DFT results

TiSe2 (space group P42/nmc) by DFT-PBE → atomic volume 21.6 A^3/atom; vs lab value: TiSe2 (P-3m1): volume = 21.60 Å³/atom (diffraction)
Ta$_{2}$H (ditantalum hydride) (space group C2/m) by DFT-PBE → atomic volume 12.9 A^3/atom
AlCu (space group P$\bar{6}$m2) by DFT-PBE → atomic volume 13.8 A^3/atom; vs lab value: AlCu (C2/m): volume = 14.03 Å³/atom (diffraction)
Mg$_{4}$Pt$_{4}$NiSn$_{6}$ (space group R3m) by DFT-PBE → atomic volume 21.2 A^3/atom
MgCdSn$_{2}$O$_{6}$ (space group Pmn2$_{1}$) by MACE-MPA-0 (machine-learned potential) → atomic volume 11.9 A^3/atom
Cs2CuBiBr6 (space group Fm-3m) by DFT-r2SCAN → atomic volume 33.7 A^3/atom
HfPtS$_{2}$Te$_{2}$ (space group Cm) by DFT-PBEsol → atomic volume 23.6 A^3/atom
Sc$_{2}$BiAlO$_{6}$ (space group R3), ε_[0001] = -2%, uniaxial by SevenNet-0 (machine-learned potential) → atomic volume 12.0 A^3/atom
cubic dititanium carbide, +1.5% isotropic strain within the (001) plane by PET-OMat-S (machine-learned potential) → atomic volume 13.5 A^3/atom
MgZnO$_{2}$ (space group P3m1), +1% isotropic strain within the (0001) plane by DFT-PBEsol → atomic volume 12.0 A^3/atom
Ru (space group Fm-3m) by DFT-PBEsol → atomic volume 13.4 A^3/atom; vs lab value: Ru (P63/mmc): volume = 13.55 Å³/atom (diffraction)
Os$_{2}$P$_{2}$NCl (space group Pc) by SevenNet-l3i5 (machine-learned potential) → atomic volume 14.5 A^3/atom